| crystal | symmetry | case | expt. | method | remark | result |
|---|---|---|---|---|---|---|
| ordered Mg0.5Zn0.5O | #123 | - | - | r2SCAN meta-GGA | - | crystallographic density D_x 5.301 g/cm^3; mean distance to the closest neighbouring atom 2.118 Å |
| BeZnSeTe | #156 | (0001) in-plane biaxial strain of +1.5% | - | PET-OMat-S (machine-learned potential) | - | volume per atom 23.7 Å3/atom |
| MnCuV2O7 | #5 | - | - | DFT (PBE) | - | formation energy per atom -1.93 eV per atom |
| NiAs-type SnCu | P63/mmc | +1.5% uniaxial strain along [0001] | - | DFT (PBE) | - | avg. transverse strain ε_T -0.333 % |
| Fe3Co2Mn | #123 | (001) in-plane biaxial strain of -3% | - | DFT (PBEsol) | - | electronic density of states near the Fermi level (within about 0.2 eV) 1.001 states/eV per atom; electron spin polarization in an energy window around E_F -3.86 %; maximum local spin moment 2.736 μB |
| Cu2ZnZrS4 | #82 | - | - | PET-OMat-S (machine-learned potential) | without LO-TO splitting | ω_max(Γ) 356 cm⁻¹ |
| BaSrTi2O6 | #38 | - | BaSrTi2O6 (alloy, Pm-3m): smallest direct gap = 3.96 eV (film, optical transmittance) | HSE06 hybrid DFT | - | computed min. direct gap 3.793 eV |
| Pb2SnTiO6 | #25 | - | - | MACE-MPA-0 (machine-learned potential) | - | wavenumber of the lowest-lying optical phonon at the Brillouin zone centre (negative if imaginary) -40.91 cm⁻¹ |
| Cd2HgF6 | P-3m1 | - | - | GW (G0W0@PBEsol) | - | computed min. direct gap 3.988 eV |
| FeCoB | #46 | (001) in-plane biaxial strain of -0.75% | - | DFT (PBEsol) | - | total magnetic moment per atom 0.96 Bohr magnetons per atom |
| In3AsSb2 | #44 | - | - | DFT (PBE) | without LO-TO splitting | ω_max(Γ) 197 cm⁻¹ |
| Pb2NbZrO6 | P4/mmm | - | - | r2SCAN meta-GGA | - | electronic density of states near the Fermi level (within about 0.2 eV) 0.346 states/eV per atom |
| Ba2ZrRuO6 | #225 | under an applied pressure of 1.5 GPa | - | DFT (PBE) | doubtful: the average over energy may be far from the value at the Fermi level itself, and can even change the other way | electron spin polarization in an energy window around E_F -94.08 % |
| NiAgCuAl | #216 | - | - | DFT (PBE) | - | wavenumber of the lowest-lying optical phonon at the Brillouin zone centre (negative if imaginary) 170.2 cm⁻¹ |
| LaB6 | #221 | - | volume = 10.26 Å³/atom (diffraction) | DFT (PBEsol) | - | volume per atom 10.1 Å3/atom |
| SrAl2Si2 | #164 | - | - | SCAN | - | volume per atom 22.5 Å3/atom |
| ordered Sn0.5Ge0.5Te | - | nanosheet, biaxial in-plane strain ε = +2% | - | DFT (PBEsol) | - | directionally averaged hole effective mass (harmonic mean) 0.159 m_0; E_strain 6.451 meV per atom; mean in-plane stress (σ_xx + σ_yy)/2 (negative in compression) 1.093 N/m |
| LaBiAl2O6 | #125 | - | - | mBJ | - | computed band gap 3.79 eV |
| HfZrS2Se2 | - | nanosheet, biaxial in-plane strain ε = +2% | - | HSE06@PBE | - | computed min. direct gap 1.905 eV |
| TaGe | #216 | - | - | DFT (PBEsol) | - | electronic density of states near the Fermi level (within about 0.2 eV) 0.805 states/eV per atom; average band velocity magnitude at E_F 3.914 10⁵ m/s |
| GeSi2 | #12 | (001) in-plane biaxial strain of +1.5% | - | MS2 | - | computed min. direct gap 1.458 eV |
| NaLiTi2O4 | #12 | +2% (001) biaxial strain, out-of-plane dimension fixed | - | DFT (PBEsol) | - | mean distance to the closest neighbouring atom 2.096 Å; shortest center-to-vertex distance in the O coordination polyhedron 2.035 Å; maximum distance from O to its first-shell neighbors 2.314 Å |
| Mg3ReH7 | P63/mmc | - | - | PBE0@PBE | - | computed min. direct gap 4.453 eV |
| CoNi3GeSi3 | #6 | - | - | DFT (PBE) | - | volume per atom 12.5 Å3/atom |
| alpha-quartz SiO2 | #152 | -1% axial strain in the [0001] direction | unstrained SiO2 (α-quartz (low quartz), P3121): density = 2.65 g/cm³; unstrained SiO2 (α-quartz, P3121): a = 4.91, c = 5.4 Å | DFT (PBEsol) | - | length of lattice vector a 4.965 Å; cell parameter along the c axis 5.398 Å; crystallographic density D_x 2.598 g/cm^3; mean distance to the closest neighbouring atom 1.621 Å; shortest center-to-vertex distance in the Si coordination polyhedron 1.621 Å; maximum distance from Si to its first-shell neighbors 1.624 Å |
| Sr3AsSb | #221 | under an applied pressure of 1.5 GPa | - | BLYP | doubtful: the gap is so narrow that the bands may be inverted | conduction-band effective mass 0.03 m_0 |
| Hf5CN4 | C2/m | - | - | PET-MAD-S 1.6 (machine-learned potential) | - | formation energy per atom -1.80 eV per atom |
| BeCl2 | #225 | - | BeCl2 (phase not stated): formation enthalpy = -511.7 kJ/mol (298 K) | DFT-LDA | - | formation energy per atom -0.61 eV per atom |
| ordered Si0.5Ge0.4Sn0.1 | #160 | under an applied pressure of 2 GPa | - | DFT-LDA | - | electronic density of states near the Fermi level (within about 0.2 eV) 0.093 states/eV per atom |
| Sc5GaN6 | #187 | - | - | DFT (PBEsol) | - | volume per atom 12.8 Å3/atom |
| ordered Sc0.5Ga0.5N | #123 | lattice parameters set to ScAlN2 values | - | DFT (PBEsol) | - | single-crystal elastic constant C44 162.6 GPa |
| Ba3WO6 | #148 | (0001) in-plane biaxial strain of +0.8% | - | DFT (PBEsol) | - | conduction-band effective mass 1.01 m_0 |